Crystal; Space group; System; measured; Theory; Remark; Result
AsC36Ga12N11Si36; Cm; -; -; r2SCAN meta-GGA; -; average volume per atom 10.7 A^3/atom
Na3Sb3Zn; C2/m; -; -; r2SCAN+rVV10; -; "shear modulus 14 GPa; Young modulus 37 GPa"
Hf2Mg; I4/mmm; -; -; r2SCAN meta-GGA; -; "shear modulus 46 GPa; Young modulus 115 GPa"
Mo5Nb6Os; Immm; -; -; r2SCAN meta-GGA; -; average energy of a set of vacancies 2.83 eV
B2GeMg2Rh5; P4/mbm; -; volume = 12.61 Å³/atom (diffraction); r2SCAN meta-GGA; -; average volume per atom 12.7 A^3/atom
Gd3GaO; Pm-3m; (211) surface; -; r2SCAN+rVV10; -; surface energy σ 1.34 J/m²
InTcZr2; Fm-3m; -; -; r2SCAN+rVV10; with most of the surface rearranged; "weighted surface energy of the Wulff shape 1.75 J/m²; Wulff area ratio A_{hkl}/A_total for the dominant form 46 %; flatness of the equilibrium crystal habit 1; particle elongation (Gibbs–Wulff construction) 1; Wulff shape sphericity Ψ 0.96; formation energy of a 5-nanometer particle -0.042 eV per atom"
Nb3Ta2; Fmmm; oxygen in an interstitial position; -; r2SCAN meta-GGA; -; "binding energy of an extra oxygen atom to the host lattice 4.43 eV; ΔV on adding one O atom 7.3 Å³; change in total cell magnetisation on addition of one oxygen atom 0.00 μB"